Calculated properties

Compound  Space group  Case  Functional  Result  expt.
B₄P₃Sb  Amm2  +0.75% strain applied along the [100] axis  r2SCAN  lattice constant a 3.356 Å; lattice constant b 6.682 Å; lattice constant c 9.456 Å; density 4.040 g/cm³; mean distance to the nearest neighbour 1.993 Å; shortest distance from B to its first shell of neighbours 1.926 Å  -
CsZn₂BO₃Cl₂  R32  -  r2SCAN  lattice constant a 4.992 Å; lattice constant c 28.93 Å; density 3.138 g/cm³; mean distance to the nearest neighbour 1.929 Å; mean distance from Zn to its 3 nearest neighbours 1.951 Å  -
Ba2TaO4  I4/mmm  at 2 GPa  r2SCAN  lattice constant a 4.067 Å; lattice constant c 13.35 Å; density 7.818 g/cm³; mean distance to the nearest neighbour 2.206 Å; shortest distance from Ta to its first shell of neighbours 2.023 Å; longest distance from Ta to its first shell of neighbours 2.033 Å  -
Cd₃In₂GaP₃Se₃  Cm  ε_biax = +1.6% in the (010) plane  HSE06  lattice constant a 7.323 Å; lattice constant b 12.35 Å; lattice constant c 7.485 Å; density 5.016 g/cm³; mean distance to the nearest neighbour 2.527 Å; shortest distance from P to its first shell of neighbours 2.398 Å  -
In3GaAs2Sb2  Pmm2  -  r2SCAN  lattice constant a 4.388 Å; lattice constant b 8.829 Å; lattice constant c 6.238 Å; density 5.549 g/cm³; mean distance to the nearest neighbour 2.632 Å  -
Na₂InGaH₄  Amm2  +0.8% strain applied along the [001] axis  r2SCAN  lattice constant a 4.569 Å; lattice constant b 4.978 Å; lattice constant c 11.43 Å; density 2.998 g/cm³; mean distance to the nearest neighbour 1.897 Å; shortest distance from Na to its first shell of neighbours 2.413 Å  -
Ta₅Mo₃  Im-3m  -  r2SCAN  lattice constant a 6.478 Å; density 14.57 g/cm³; mean distance to the nearest neighbour 2.805 Å  -
dicalcium aluminate (Ca₂Al₂O₅)  Fmmm  -  HSE06  lattice constant a 7.447 Å; lattice constant b 7.643 Å; lattice constant c 14.40 Å; density 3.470 g/cm³; mean distance to the nearest neighbour 1.907 Å; mean distance from Al to its 4 nearest neighbours 1.834 Å  Ca2Al2O5 (orthorhombic, Ima2): density 3480 kg/m³ (prepared at 2500 MPa, X-ray density)
PtPdNi₄  F-43m  -  r2SCAN  lattice constant a 6.621 Å; density 12.27 g/cm³; mean distance to the nearest neighbour 2.473 Å; mean distance from Ni to its 6 nearest neighbours 2.341 Å  -
Li₂AgBiBr₆  R3  ε_biax = +1% in the (0001) plane  r2SCAN  lattice constant a 7.106 Å; lattice constant c 19.12 Å; density 4.829 g/cm³; mean distance to the nearest neighbour 2.743 Å; shortest distance from Li to its first shell of neighbours 2.673 Å; longest distance from Li to its first shell of neighbours 2.958 Å  -
LaAuZnAl2  I-4m2  -  r2SCAN  lattice constant a 4.411 Å; lattice constant c 10.57 Å; density 7.351 g/cm³; mean distance to the nearest neighbour 2.741 Å  -
scheelite-type SrMoO4  I41/a  -0.75% biaxial strain in the (001) plane  r2SCAN  lattice constant a 5.371 Å; lattice constant c 12.06 Å; density 4.726 g/cm³; mean distance to the nearest neighbour 1.908 Å; shortest distance from Sr to its first shell of neighbours 2.585 Å; longest distance from Sr to its first shell of neighbours 2.592 Å  unstrained SrMoO4 (I41/a): a = 5.403, c = 12.041 Å (298 K, diffraction); unstrained SrMoO4 (scheelite, I41/a): density 4.662 g/cm³